Simulation summary

PBE+D3(BJ) gives trigonal NbWS2Se2 in P3m1 a volume of 19.2 Å3/atom.
PBEsol gives tetragonal TaCrN2 in P4/mmm (+4.5% biaxial strain in the (001) plane) a volume of 10.4 Å3/atom.
r2SCAN+D3(BJ) gives triclinic MoTe4Br in P-1 (at 2 GPa) a volume of 28.3 Å3/atom.
rSCAN gives cubic molybdenum in Im-3m a volume of 15.6 Å3/atom. In experiments on it, the volume is 15.57 Å³/atom (diffraction).
PET-MAD-S 1.6 (machine-learned potential) gives AlB2-type lutetium diboride (-1% biaxial strain in the (0001) plane) a volume of 10.9 Å3/atom. In experiments on unstrained LuB2 (P6/mmm), the volume is 11.26 Å³/atom (diffraction).
PET-OMAD-S (machine-learned potential) predicts that In3NPAs in Cm (+0.8% uniaxial strain along [001]) has a volume of 22.5 Å3/atom.
PBEsol predicts that MnCo3 in Pm-3m has a volume of 10.2 Å3/atom.
PBE gives trigonal GaAlNAs in P3m1 (+1.5% uniaxial strain along [0001]) a volume of 16.7 Å3/atom.
PBE predicts that monoclinic tungstic oxide in P2_1/c (-2.4% uniaxial strain along [100]) has a volume of 14.2 Å3/atom. As measured, unstrained WO3 (P21/c) has a volume of 13.24 Å³/atom (diffraction).
MACE-MPA-0 (machine-learned potential) gives PtCuNi in F-43m a volume of 15.0 Å3/atom.
LDA gives cubic HgZn2Sn in F-43m a volume of 19.6 Å3/atom.
PBEsol gives cubic AuAg2Cd in Fm-3m a volume of 17.4 Å3/atom.
revPBE gives hexagonal Zr6BSnSi in P-6 a volume of 20.1 Å3/atom.
PET-OMat-S (machine-learned potential) predicts that monoclinic Sb2FeAlO6 in C2/m has a volume of 12.1 Å3/atom.
PBEsol gives Sr2RuSnO6 in I4/m (at 5 GPa) a volume of 12.3 Å3/atom.
PBEsol gives monoclinic TaAsO in P2_1/c a volume of 15.2 Å3/atom.
vdW-DF gives Sn2Si3Ge5 in I-4m2 (-1.2% biaxial strain in the (001) plane) a volume of 26.3 Å3/atom.
LDA gives In2GaAlO6 in Cm (+2.25% uniaxial strain along [010]) a volume of 11.1 Å3/atom.
PET-OMAD-S (machine-learned potential) gives monoclinic RuCoIr2Si8 in P2/m (-1.5% uniaxial strain along [010]) a volume of 14.4 Å3/atom.
LDA gives TiMo3C4 in P3m1 a volume of 11.4 Å3/atom.
PW91 gives orthorhombic lead zirconium oxide in Amm2 a volume of 15.0 Å3/atom. When it is measured, the volume is 14.36 Å³/atom (diffraction).
PBE+D3(BJ) gives trigonal MoSSe in P-3m1 (P-3m1 order with 25% unlike pairs) a volume of 18.5 Å3/atom.
r2SCAN predicts that Co3Cu3Al2 in R-3m (remark: doubtful) has a volume of 11.8 Å3/atom.
r2SCAN gives rhombohedral Sc2LaAlO6 in R3 a volume of 12.0 Å3/atom.
PBE gives rhombohedral Bi3AlO6 in R3 (+3% biaxial strain in the (0001) plane) a volume of 15.0 Å3/atom.
PET-MAD-S 1.6 (machine-learned potential) predicts that orthorhombic Nb2F in Fmmm has a volume of 15.9 Å3/atom.
PBE gives tetragonal YSc2GaN4 in I4/mmm a volume of 12.1 Å3/atom.
GFN1-xTB (tight binding) predicts that zinc-blende aluminium arsenide (+0.75% biaxial strain in the (001) plane) has a volume of 21.8 Å3/atom. Measurements on unstrained AlAs (F-43m) find a volume of 22.67 Å³/atom (diffraction).
PET-MAD-S 1.6 (machine-learned potential) predicts that tetragonal Ba2SnTiO6 in P4/mmm (at 8 GPa) has a volume of 12.9 Å3/atom.
MACE-MPA-0 (machine-learned potential) gives full-Heusler TiAlRu2 a volume of 14.3 Å3/atom.
PBE gives NbMnN in I-4m2 a volume of 12.4 Å3/atom.
PET-MAD-S 1.6+D3(BJ) (machine-learned potential) predicts that W2Mo2Se7Te in P3m1 has a volume of 21.3 Å3/atom.